{"formula": "tetragonal CsReO4", "sg": "I41/amd", "xc": "DFT-PBE", "conduction-band effective mass [m₀]": 2.60}
{"formula": "ordered PbS0.5Se0.5", "sg": "P2/m", "case": "(010)-plane biaxial strain: +2%", "xc": "PET-MAD-S 1.6 (machine-learned potential)", "cell volume per atom [Å^3/atom]": 28.8}
{"formula": "NiCoFe2", "sg": "Pmmm", "xc": "DFT-PBEsol", "net magnetization [μ_B/atom]": 1.78}
{"formula": "Ga2MnTi", "sg": "Cmmm", "case": "+2.25% (001) biaxial strain, out-of-plane dimension fixed", "xc": "DFT (LDA)", "net magnetization [μ_B/atom]": 0.55}
{"formula": "Sn2GeSiN4", "sg": "Pmc2_1", "xc": "optB88-vdW", "conduction-band effective mass [m₀]": 0.30}
{"formula": "InYN2", "sg": "P4/mmm", "case": "ε_[110] = -2%, uniaxial", "xc": "PET-MAD-S 1.6 (machine-learned potential)", "strain energy E_s [meV atom⁻¹]": 4.587, "stress along the uniaxial loading direction (positive for tension) [GPa]": -5.559}
{"formula": "AlGaScN3", "sg": "I4mm", "xc": "SevenNet-0 (machine-learned potential)", "lowest q = 0 optical phonon frequency ν_opt (minus sign if imaginary) [cm⁻¹]": -95.65}
{"formula": "Na5Cl4Br", "sg": "R-3m", "case": "-1.2% biaxial strain in the (11-20) plane", "xc": "DFT-PBEsol", "strain energy E_s [meV atom⁻¹]": 1.014, "mean in-plane stress σ_∥ (positive = tensile) [GPa]": -0.594}
{"formula": "Pt3Se4Te2", "case": "2D sheet", "xc": "AM05", "density of states within about 0.2 eV of the Fermi energy [states/eV per atom]": 0.256}
{"formula": "Ni2PtCo3Fe2", "sg": "Pmmm", "xc": "PET-OMat-S (machine-learned potential)", "lowest q = 0 optical phonon frequency ν_opt (minus sign if imaginary) [cm⁻¹]": 114.2}
{"formula": "ordered Hf0.75Ti0.25Se2", "sg": "C2/m", "xc": "PET-MAD-S 1.6 (machine-learned potential)", "E_form [eV/atom]": -1.35}
{"formula": "NbAs", "sg": "I4_1md", "xc": "optB88-vdW", "Hill-averaged shear modulus G_H [GPa]": 84.35, "E_Hill [GPa]": 216.6, "second-order elastic constant C11 [GPa]": 269.9, "second-order elastic constant C12 [GPa]": 136.1, "second-order elastic constant C13 [GPa]": 116.5, "second-order elastic constant C33 [GPa]": 231.7}
{"formula": "Ga2In2SSe3", "sg": "P3m1", "case": "(0001)-plane biaxial strain: +2%", "xc": "r2SCAN+D3(BJ)", "a [Å]": 3.917, "c [Å]": 16.15, "density [g/cm3]": 4.938, "average nearest-neighbor distance [Å]": 2.537, "shortest center-to-vertex distance in the Ga coordination polyhedron [Å]": 2.434, "maximum distance from Ga to its first-shell neighbors [Å]": 2.505}
{"formula": "cubic perovskite RuBaO3", "sg": "Pm-3m", "expt.": "RuBaO3 (R-3m): volume 13.78 Å³/atom (diffraction)", "xc": "DFT-PBEsol", "cell volume per atom [Å^3/atom]": 12.6}
{"formula": "Mg3SeTe2", "sg": "P3m1", "xc": "DFT-PBEsol", "conduction-band effective mass [m₀]": 0.20}
{"formula": "RuCo2Si", "sg": "Fm-3m", "xc": "DFT-PBE", "density of states within about 0.2 eV of the Fermi energy [states/eV per atom]": 1.115, "average Fermi velocity [10⁵ m/s]": 2.647, "spin polarization near the Fermi level [%]": -51.40, "largest on-site spin moment [μB]": 1.465}
{"formula": "ScNa3As2", "sg": "Cmmm", "case": "at 4 GPa", "xc": "DFT-r2SCAN", "cell volume per atom [Å^3/atom]": 26.5}
{"formula": "CdI2", "case": "sheet", "xc": "DFT-PBEsol", "EA [eV]": 3.86}
{"formula": "W7Ru", "sg": "Im-3m", "xc": "DFT (LDA)", "E_form [eV/atom]": 0.09}
{"formula": "TaAgO3", "sg": "R3c", "xc": "DFT-PBE", "calculated VBM–CBM gap [eV]": 1.92}
{"formula": "SnPtS2Se2", "sg": "P-3m1", "xc": "SCAN", "density of states within about 0.2 eV of the Fermi energy [states/eV per atom]": 0.069}
{"formula": "zinc-blende InP", "sg": "F-43m", "case": "(001)-plane biaxial strain: -3%", "expt.": "unstrained InP (F-43m): volume 25.03 Å³/atom (diffraction)", "xc": "PBE+D3(BJ)", "cell volume per atom [Å^3/atom]": 25.0}
{"formula": "inverse perovskite InTi3N", "case": "ε_[110] = +2.25%, uniaxial", "xc": "SevenNet-0+D3(BJ) (machine-learned potential)", "strain energy E_s [meV atom⁻¹]": 3.381, "stress along the uniaxial loading direction (positive for tension) [GPa]": 3.354}
{"formula": "wurtzite ZnS", "expt.": "bulk modulus 76.4 GPa (single crystal)", "xc": "SevenNet-0 (machine-learned potential)", "bulk modulus B [GPa]": 70}